Calculated properties

r2SCAN+rVV10 gives SrMgBi2 (space group I4/mmm) an atomic volume of 31.6 Å³ per atom.

r2SCAN+U predicts that Ni11NbO8(BO3)4 (space group Pmc21) has an atomic volume of 9.4 Å³ per atom.

r2SCAN gives Ir3Zn5 (space group Cmmm) an atomic volume of 13.7 Å³ per atom.

PBEsol gives orthorhombic W2C an atomic volume of 12.3 Å³ per atom.

r2SCAN+rVV10 predicts that CuZn3InS5 (space group P1) has an atomic volume of 20.0 Å³ per atom.

r2SCAN gives Cu4MnTe4 (space group I-42m) an atomic volume of 23.4 Å³ per atom.

r2SCAN gives Ni3Si (space group P63/mmc) an atomic volume of 10.4 Å³ per atom.

r2SCANh gives Bi(N3)3 (space group P-1) an atomic volume of 14.2 Å³ per atom.

r2SCAN gives pyrochlore Cd2Nb2O7 an atomic volume of 12.7 Å³ per atom. As measured, it has a volume of 12.67 Å³/atom (diffraction).

r2SCAN gives ScHfSn (space group P63/mmc) an atomic volume of 21.6 Å³ per atom.

r2SCAN predicts that La5AlTe4 (space group I4/m) has an atomic volume of 34.3 Å³ per atom.

HSEsol predicts that LiGaSi (space group F-43m) has an atomic volume of 16.4 Å³ per atom. In experiments on it, the volume is 18.83 Å³/atom (diffraction).

r2SCAN+U gives Sr2Cu3O5 (space group Immm) an atomic volume of 12.4 Å³ per atom.

HSE06 gives Hg2BeTe3 (space group Cmc21) an atomic volume of 30.2 Å³ per atom.

r2SCAN+U gives Na4Ni(PO4)2 (space group P21/c) an atomic volume of 13.0 Å³ per atom.

r2SCAN+rVV10 gives Ba10Bi4O3 (space group I4/mmm) an atomic volume of 33.8 Å³ per atom.